Calculated properties

Sn3Ga (No. 225), at a pressure of 3 GPa by PBE -> cell volume per atom 24.7 Å^3/atom
ordered Cd0.8Hg0.2Se (No. 160) by PW91 -> cell volume per atom 30.0 Å^3/atom
Sc3InN4 (R-3m), -3% uniaxial strain along [0001] by PET-MAD-S 1.6 (machine-learned potential) -> cell volume per atom 11.4 Å^3/atom
Zn4SnSe5 (R-3m) by PBE -> cell volume per atom 20.8 Å^3/atom
cubic Laves phase lanthanum dialuminide (No. 227) by PET-OMAD-S (machine-learned potential) -> cell volume per atom 21.6 Å^3/atom
Zn6S5Se (No. 156) by SevenNet-l3i5 (machine-learned potential) -> cell volume per atom 20.8 Å^3/atom
Pb2Sn2Se3S (I4/mmm), at 1 GPa by LDA -> cell volume per atom 25.6 Å^3/atom
delafossite cuprous aluminate (No. 166), ε_biax = +0.8% in the (0001) plane by WC -> cell volume per atom 10.1 Å^3/atom [experiment: unstrained CuAlO2 (R-3m): volume 10.04 Å³/atom (diffraction)]
Co8WTaTi2 (No. 160), ε_biax = -1% in the (0001) plane by SevenNet-0 (machine-learned potential) -> cell volume per atom 12.2 Å^3/atom
Nb4TiC2N3 (No. 160) by PBEsol -> cell volume per atom 10.5 Å^3/atom
ordered InP0.25As0.75 (No. 8) by PBE -> cell volume per atom 28.8 Å^3/atom
aluminum diboride (AlB2) (No. 191), ε_biax = -1.5% in the (0001) plane by r²SCAN -> cell volume per atom 8.2 Å^3/atom